{"formula": "tetragonal Ag2InZn", "sg": "I-4m2", "xc": "r²SCAN", "ρph(300 K) in the ab plane [uOhm cm]": 9.661, "ρph(300 K) along c [uOhm cm]": 14.33, "electron-phonon interaction constant lambda": 0.469, "electron MFP at 300 K [nm]": 11.13}
{"formula": "tetragonal PdTa2", "sg": "I4/mcm", "xc": "r²SCAN+rVV10", "mean atomic volume [Å³/atom]": 17}
{"formula": "monoclinic Cd2InNaS3Se", "sg": "Cm", "xc": "PET-MAD-S 1.6 (machine-learned potential)", "bulk modulus [GPa]": 46}
{"formula": "tetragonal AsBSi2", "sg": "I-42d", "xc": "r²SCAN", "bulk modulus [GPa]": 114}
{"formula": "Li2H6PtO6", "sg": "P-3", "case": "-2.25% biaxial strain in the (0001) plane", "xc": "HSE06+D3", "mean atomic volume [Å³/atom]": 7}
{"formula": "monoclinic LuRb2SbTe4", "sg": "P2/m", "xc": "PBEsol", "θD from elastic constants [K]": 175.0}
{"formula": "tetragonal N2NbZr", "sg": "P4/mmm", "xc": "HSE06", "calculated band-gap energy [eV]": 0.0}
{"formula": "monoclinic Ba2LaO6Zr", "sg": "C2/m", "xc": "MACE-MPA-0 (machine-learned potential)", "Hill-averaged shear modulus GH [GPa]": 30.97, "E_VRH [GPa]": 83.51, "polycrystalline Poisson's ratio ν (Hill average)": 0.348, "isotropic aggregate VP [km/s]": 4.806, "transverse acoustic velocity vT in polycrystalline form [km/s]": 2.320, "θD from elastic constants [K]": 300.0}
{"formula": "orthorhombic Ag2Cu2LaLuZn6", "sg": "Imm2", "xc": "SG4", "mean atomic volume [Å³/atom]": 17}
{"formula": "orthorhombic Ge2SSeTe2", "sg": "Imm2", "xc": "N12", "mean atomic volume [Å³/atom]": 24}
{"formula": "orthorhombic CSi", "sg": "I212121", "case": "+1% biaxial strain in the (001) plane", "xc": "vdW-DF3-opt2", "mean atomic volume [Å³/atom]": 11, "lab value": "unstrained CSi (24-layer polytype, R3m): volume 10.37 Å³/atom (diffraction)"}
{"formula": "monoclinic SeTeZn2", "sg": "Cm", "case": "+2.4% biaxial strain in the (001) plane", "xc": "r²SCAN", "calculated minimum vertical band gap [eV]": 1.643, "lab value": "unstrained ZnSe0.5Te0.5 (alloy, F-43m): band gap 2.3 eV"}
{"formula": "Ta2Li", "sg": "P21/m", "case": "at 10 GPa", "xc": "MS-PBEl", "remark": "doubtful: the cell isn't fully relaxed", "N(E) within ~0.2 eV of EF [states/eV per atom]": 0.859}
{"formula": "tetragonal Ag5Zr", "sg": "P4/mmm", "xc": "PBEsol", "mean atomic volume [Å³/atom]": 17}
{"formula": "monoclinic BaCl3S3Sr2Tl3", "sg": "Cm", "xc": "optPBE-vdW", "mean atomic volume [Å³/atom]": 33}
{"formula": "orthorhombic BrILaO2Y", "sg": "Imm2", "xc": "SevenNet-l3i5+D3(BJ) (machine-learned potential)", "mean atomic volume [Å³/atom]": 23}